Computed values

When B2 YZn (Pm-3m) (+3% uniaxial strain along [001], other dimensions held) is calculated with PBEsol, the electrical resistivity at 300 K is 63.2 uOhm cm. As measured, unstrained YZn (β' (ordered beta-brass type), Pm-3m) has a resistivity of 30 μΩ cm (single crystal, 298 K, approximate value).

We ran PBEsol on B1 ScAs (under 4 GPa) and found that its electrical resistivity at 300 K is 12.1 uOhm cm. As measured, ScAs (Fm-3m) at ambient pressure has a resistivity of 219 μΩ cm (powder, 300 K, four-lead).

When TaNb2C3 (#164) is calculated with PBEsol, the electrical resistivity at 300 K is 19.1 uOhm cm.

We ran PBEsol on LaRhSi3 (I4mm) and found that its electrical resistivity at 300 K is 28.3 uOhm cm.

When B2 IrAl (#221) is calculated with PBEsol, the electrical resistivity at 300 K is 3.4 uOhm cm.

When RuO2 (#136) (+2.25% [110] uniaxial strain, lateral dimensions fixed) is calculated with PBEsol, the electrical resistivity at 300 K is 47.7 uOhm cm. Measurements on unstrained RuO2 (rutile, P42/mnm) find a resistivity of 35.2 μΩ cm (300 K).

When purple plague (AuAl2) is calculated with r2SCAN, the electrical resistivity at 300 K is 6.0 uOhm cm. In experiments on AuAl2 (Fm-3m), the resistivity is 7.9 μΩ cm (face-centred cubic).

When W2Mo (#164) is calculated with PBEsol, the electrical resistivity at 300 K is 5.3 uOhm cm.

We ran PBEsol on Li5Cd2 (#166) and found that its electrical resistivity at 300 K is 16.3 uOhm cm.

We ran PBEsol on Hf2CN (R3m) and found that its electrical resistivity at 300 K is 15.6 uOhm cm.

When AlGaNAs (#25) is calculated with PBEsol (remark: doubtful), the electrical resistivity at 300 K is 65.4 uOhm cm.

When fluorite-type LaH2 (Fm-3m) (at 10 GPa) is calculated with PBEsol, the electrical resistivity at 300 K is 14.6 uOhm cm. Experiment gives LaH2 (Fm-3m) at ambient pressure a resistivity of 30 μΩ cm (295 K).

We ran PBEsol on TiB2 (P6/mmm) (on the lattice of ZrB2) and found that its electrical resistivity at 300 K is 12.3 uOhm cm. Measurements on unstrained TiB2 (P6/mmm) find a resistivity of 7 μΩ cm.

We ran r2SCAN on Ti2InC MAX phase and found that its electrical resistivity at 300 K is 11.9 uOhm cm. As measured, it has a resistivity of 20 μΩ cm (polycrystal, 295 K).

We ran PBEsol on PdAuSnSb (#156) and found that its electrical resistivity at 300 K is 14.6 uOhm cm.

We ran PBEsol on SrAl2Ge2 (#164) (remark: doubtful) and found that its electrical resistivity at 300 K is 69.2 uOhm cm.

We ran PBEsol on AlB2-type NbB2 (#191) (remark: doubtful) and found that its electrical resistivity at 300 K is 8.6 uOhm cm. Measurements on NbB2 (P6/mmm) find a resistivity of 32 μΩ cm (hexagonal).

We ran r2SCAN on Pt (#225) (under 20 GPa) and found that its electrical resistivity at 300 K is 7.1 uOhm cm. In the lab, Pt (Fm-3m) at ambient pressure shows a resistivity of 9.8 μΩ cm (293 K, conductivity).

We ran r2SCAN on TaWSi (#156) (with the lattice vectors of TaNbSi) and found that its electrical resistivity at 300 K is 30.1 uOhm cm.

We ran PBEsol on Pd (#225) (biaxially strained by +1.5% in the (001) plane) and found that its electrical resistivity at 300 K is 8.4 uOhm cm. Experiment gives unstrained Pd (fcc, Fm-3m) a resistivity of 10.2 μΩ cm (298 K).

We ran PBEsol on shandite-type Ni3Sn2S2 (R-3m) (at 5 GPa) and found that its electrical resistivity at 300 K is 33.3 uOhm cm. When Ni3Sn2S2 (R-3m) at ambient pressure is measured, the resistivity is 40 μΩ cm (polycrystal, 98% dense, 300 K, Linseis LSR3-800).

We ran PBEsol on NaCl-type ScS (+0.8% uniaxial strain parallel to [001]) and found that its electrical resistivity at 300 K is 29.4 uOhm cm. Experimentally, unstrained ScS (Fm-3m) has a resistivity of 20 μΩ cm (300 K).

We ran PBEsol on AuIn2 (#225) (+0.5% uniaxial strain parallel to [001]) and found that its electrical resistivity at 300 K is 7.8 uOhm cm. Experiment gives unstrained AuIn2 (Fm-3m) a resistivity of 8 μΩ cm (295 K, quoted from Jan et al.).

When rock-salt HfC is calculated with r2SCAN, the electrical resistivity at 300 K is 13.1 uOhm cm. When HfC (Fm-3m) is measured, the resistivity is 40 μΩ cm (cubic, 293 K).

We ran PBEsol on FeB-type TiB and found that its electrical resistivity at 300 K is 15.4 uOhm cm. In the lab, it shows a resistivity of 40 μΩ cm (rhombic).

We ran PBEsol on fluorite-type PtSn2 (#225) (+3% uniaxial strain parallel to [111]) and found that its electrical resistivity at 300 K is 12.7 uOhm cm.

We ran PBEsol on hcp Mg and found that its electrical resistivity at 300 K is 3.8 uOhm cm. In experiments on it, the resistivity is 4.5 μΩ cm (298 K, 99.8% Mg).

When TiAg2Al (#99) is calculated with r2SCAN, the electrical resistivity at 300 K is 16.6 uOhm cm.

We ran r2SCAN on TaRhAl2 (#123) and found that its electrical resistivity at 300 K is 16.7 uOhm cm.

When hcp Sc is calculated with r2SCAN, the electrical resistivity at 300 K is 57.0 uOhm cm. In experiments on it, the resistivity is 56.2 μΩ cm (α, 298 K).

We ran r2SCAN on rock-salt TiN (#225) and found that its electrical resistivity at 300 K is 16.9 uOhm cm. Experimentally, TiN (Fm-3m) has a resistivity of 22 μΩ cm (NaCl type).

When HfTaVC2 (R3m) is calculated with PBEsol, the electrical resistivity at 300 K is 50.1 uOhm cm.